First-principles data

Q: What does PBEsol give for SnGe5Si10 (P1, triclinic) (-2.4% axial strain in the [010] direction)?
A: The atomic volume is 21.4 Å³/atom.

Task: estimate the WC result for NbP (I41md) (-2% uniaxial strain along [110]).
Answer: lowest ω_opt(Γ) (< 0 if imaginary) 186.3 cm⁻¹

Q: What does MACE-MPA-0 (machine-learned potential) give for Nb3Ta (Fm-3m, cubic)?
A: The atomic volume is 18.3 Å³/atom.

Task: estimate the BLYP result for hafnium silicate (HfSiO4) (P2, monoclinic).
Answer: atomic volume 19.3 Å³/atom
Experimentally, HfSiO4 (I41/amd) has a volume of 10.73 Å³/atom (diffraction).